Calculated properties

Sn₂BiNbO₆ (space group Pmm2) by rVV10 -> theoretical lowest direct band-gap energy E_dir 1.679 eV
SrAlS₂F (space group P4/mmm) by DFT (LDA) -> bulk modulus K 92 GPa
LiBiI₄ (space group Imma), +1% biaxial strain in the (001) plane by HSE06@PBE -> theoretical E_gap 2.3 eV
WMoS2Se2, sheet, +2.25% biaxial strain in its plane by DFT-PBE (remark: without LO-TO splitting) -> highest Γ-point phonon frequency 395 cm⁻¹
Al₂TaRu₃ (space group P4/mmm) by DFT-PBE -> calculated density 10.31 g/cm^3, ⟨d_NN⟩ 2.644 Å, cell parameter a 3.090 Å, c 9.075 Å, avg. NN distance at the Al site (8 neighbors) 2.646 Å
HfCd₃ (space group I4/mmm) by DFT (r2SCAN) -> volume per atom 21 Å³/atom
In2Ga2SeTe3 (space group Fmm2), +3% biaxial strain in the (100) plane, other dimensions held by r2SCAN+rVV10 -> harmonic mean of the directional hole effective masses 0.436 m0
Zr₂TiSnTe₈ (space group P2/m), +1% uniaxial strain along [100] by DFT (LDA) -> volume per atom 29 Å³/atom
In₂GaBAs₄ (space group I4̄), -2% biaxial strain in the (100) plane by PBE+D3(BJ) -> theoretical lowest direct band-gap energy E_dir 0.482 eV
CuPt-ordered GaAlAs2 (space group R3m) by DFT-PBE -> volume per atom 24 Å³/atom
ordered Mg₀.₅Zn₀.₅O (space group P4/mmm) by vdW-DF-cx -> formation energy from the elements -2.3 eV/atom
ordered Hg₀.₅Zn₀.₅Se₀.₅Te₀.₅ (space group R3m) by PBE0 -> theoretical E_gap 0.8 eV
WMoS4 (space group P-6m2) by PBE0@PBE -> theoretical E_gap 2.1 eV [expt.: WMoS4 (alloy, P63/mmc): band gap = 1.4 eV (photoluminescence at ambient conditions)]
1T-HfS₂, +3% biaxial strain in the (0001) plane, other dimensions held by DFT (r2SCAN) -> harmonic mean of the directional hole effective masses 0.760 m0
ordered Hf₀.₅Zr₀.₅Se₂, 2D slab, +2.4% uniaxial strain in its plane, at right angles to a shortest lattice vector by HSEsol -> ionisation energy 6.1 eV
Cd2AsCl (space group P3m1), +2% uniaxial strain along [0001] by PW91 -> softest optical mode frequency at q = 0 (negative if unstable) 35.44 cm⁻¹